Calculated properties

intermetallic HfAg5 (space group P4/mmm) was studied in PBEsol (remark: without LO-TO splitting), where its highest optical phonon frequency at Γ equals 174 cm⁻¹.

Zn4SSe2Te (space group Cm) was studied in r2SCAN, where its ΔEf equals -0.79 eV atom⁻¹.

Within MACE-MPA-0 (machine-learned potential), intermetallic Mg6PdIn2 (space group P-62m) is found to have a Hill-averaged shear modulus GH of 18.94 GPa, a Hill Young's modulus EH of 49.09 GPa, a C11 of 77.73 GPa, a C12 of 28.83 GPa, a C13 of 29.71 GPa and a C33 of 43.49 GPa.

Within r2SCAN, Be (beryllium) (space group P6_3/mmc) (+3.6% [0001]/[11-20] shear strain) is found to have an EPC constant λ of 0.179 and an electronic MFP λe (T = 300 K) of 61.66 nm. As measured, unstrained Be (P63/mmc) has an electron–phonon coupling constant of 0.23 (by McMillan's formula, from measured Tc with mu* = 0.13).

intermetallic CaZrTiPt2 (space group I-4m2) was studied in HSE06, where its bulk modulus B equals 118 GPa.

the scandium tin oxide Sc3SnO (space group Pm-3m) was studied in r2SCAN, where its ΔEf equals -1.64 eV atom⁻¹.

Within LDA, MoCrSi4C6 (space group P3m1) is found to have a net spin moment of 0.15 μB/atom.

Na2In2TeSe3 (space group C2) was studied in r2SCAN (remark: without LO-TO splitting), where its highest optical phonon frequency at Γ equals 211 cm⁻¹.

gamma-GaSe (space group R3m) (+1.6% uniaxial strain along [11-20], other dimensions held) was studied in PET-MAD-S 1.6+D3(BJ) (machine-learned potential), where its lowest optical phonon frequency at Γ (imaginary shown as negative) equals 57.40 cm⁻¹.

GaInAsP (space group P-4m2) (uniaxially strained by +1.5% along [001]) was studied in HSE06 (remark: without LO-TO splitting), where its highest optical phonon frequency at Γ equals 352 cm⁻¹.

Within PBEsol, intermetallic Pd2RhAl (space group P4/mmm) is found to have a density of states within about 0.2 eV of the Fermi energy of 0.922 states/eV per atom, a mean Fermi speed of 3.832 10⁵ m/s, a Hill-averaged shear modulus GH of 73.71 GPa, a Hill Young's modulus EH of 197.8 GPa, a C11 of 258.6 GPa and a C12 of 194.1 GPa.

SrCuO2 (space group Cmcm) (at 2.5 GPa) was studied in HSE06, where its calculated band-gap energy equals 0.00 eV. Experimentally, SrCuO2 (Cmcm) has an optical gap of 1.42 eV (roughly, for light polarised along the Cu–O chains, at 300 K, by optical absorption and photoreflectance, on a single crystal).

Within AM05, SrSc2O4 (space group P21/m) (remark: doubtful) is found to have a hole conductivity effective mass (directional harmonic mean) of 1.045 m_e.

MgP2O6 (space group P-31m) was studied in RPA@r2SCAN, where its ΔEf equals -2.41 eV atom⁻¹.

Within PBEsol, intermetallic Mn5Fe (space group P-62m) (remark: without LO-TO splitting) is found to have a highest optical phonon frequency at Γ of 299 cm⁻¹.

intermetallic BaAg3Ga (space group I4mm) was studied in PBEsol, where its ΔEf equals -0.22 eV atom⁻¹.

Zr3VCo2 (space group Fmm2) was studied in PBEsol, where its atomic volume equals 16.2 Å^3/atom.

Within r2SCAN+SOC, ZnSr2NAs (space group P2_1/m) is found to have a calculated smallest direct gap of 1.263 eV.

Within r2SCAN, intermetallic IrAl2 (space group P-62m) is found to have a density of states within about 0.2 eV of the Fermi energy of 0.219 states/eV per atom.

CsRbCaH4 (space group I4mm) (+4.5% shear strain between [100] and [001]) was studied in PBEsol, where its lowest optical phonon frequency at Γ (imaginary shown as negative) equals 53.57 cm⁻¹, its relative permittivity εr (electronic contribution, averaged over directions) equals 3.272 and its n_avg (long-wavelength limit, mean over directions) equals 1.809.

Within HSE12s, Ti4SiSn (space group C2/m) is found to have a calculated band-gap energy of 0.00 eV.

Within PBEsol, the strontium calcium tin oxide SrCaSn3O8 (space group Cm) is found to have a lowest optical phonon frequency at Γ (imaginary shown as negative) of 111.3 cm⁻¹, a relative permittivity εr (electronic contribution, averaged over directions) of 3.749 and a n_avg (long-wavelength limit, mean over directions) of 1.936.

B2 InRh was studied in r2SCAN+rVV10, where its density of states within about 0.2 eV of the Fermi energy equals 0.590 states/eV per atom and its mean Fermi speed equals 4.121 10⁵ m/s.

the strontium calcium oxide SrCa3O4 (space group P-43m) was studied in MACE-MPA-0 (machine-learned potential), where its transverse sound velocity vt of the polycrystalline aggregate equals 2.854 km/s and its Debye temperature ΘD from the average sound velocity equals 354.8 K.